At the PBE+U level, Cs4MgNi3F12 in R-3m shows a lattice parameter a of 6.160 Å and a c of 29.81 Å. At the AM05 level, TiVCSi in R3m (remark: doubtful: it includes the strain energy of another functional's geometry) shows an enthalpy of formation of -0.63 eV atom⁻¹. According to GGA-PBE, CsBaI3 in Pm-3m has a Poisson's ratio (Voigt–Reuss–Hill average) of 0.327. According to revPBE, hexagonal-diamond germanium in P6_3/mmc (-0.5% uniaxial strain along [11-20]) has a cell volume per atom of 24.5 Å³/atom. Measurements on unstrained Ge (Fd-3m) find a volume of 22.63 Å³/atom (diffraction).